DFT results

Crystal; Symmetry; Theory; Result; experiment
Na2LiNbO4 (sodium lithium niobium oxide); No. 13; HSE06 hybrid DFT; theoretical band gap 5.7 eV; -
Ta3Se2 (tantalum selenide); No. 139; r2SCAN+D4; theoretical band gap 0.0 eV; -
AgHg2InS4 (silver mercury indium sulfide); No. 8; r2SCAN+rVV10; "shear elastic modulus 13 GPa; Young's modulus E 36 GPa"; -
K2NiF4-type Ba2SnO4; -; r2SCAN+rVV10; average volume per atom 16 Å^3/atom; volume = 16.17 Å³/atom (diffraction)
MgAl2GeP4; No. 82; r2SCAN meta-GGA; magnetic moment per atom 0.0 μ_B/atom; -
Ca15Ge8SiO32; No. 1; r2SCANh; E_form -2.8 eV/atom; -
Mo13S25 (molybdenum sulfide); No. 51; r2SCAN+D4; magnetic moment per atom 0.0 μ_B/atom; -
CsHfW2Si6N12; No. 189; r2SCAN meta-GGA; "calculated density 5.91 g/cm³; energy relative to competing phases 34 meV atom⁻¹; E_coh 6.07 eV/atom; total density of states (TDOS) at EF 0.14 per eV per atom"; -
Cu3AsS4; R3m; r2SCAN meta-GGA; "calculated density 4.37 g/cm³; energy relative to competing phases 188 meV atom⁻¹; E_coh 3.42 eV/atom; total density of states (TDOS) at EF 0.92 per eV per atom"; Cu3AsS4 (phase not stated): density = 4.37 g/cm³ (298 K, pycnometric)
Li3La3Sb4; I-43d; HSE06 hybrid DFT; "theoretical min. direct gap 0.62 eV; theoretical E_gap with SO coupling 0.45 eV"; -
BaCaH4; P21/m; HSE06 hybrid DFT; "theoretical min. direct gap 4.00 eV; theoretical E_gap with SO coupling 3.14 eV"; -
Mg8Hg3SnTe12 (magnesium mercury tin telluride); No. 8; HSEsol; average volume per atom 34 Å^3/atom; -
Ga2Sb4O9; No. 114; G0W0 with spin-orbit coupling; theoretical band gap 2.8 eV; -
SrSn2P2 (strontium tin phosphide); No. 166; r2SCAN+rVV10; average volume per atom 26 Å^3/atom; -
CaMgW2O8 (calcium magnesium tungsten oxide); No. 14; PBE0; E_form -2.5 eV/atom; -
Ca10CoCr9O38(O2); P1; r2SCAN+U; E_form -2.3 eV/atom; -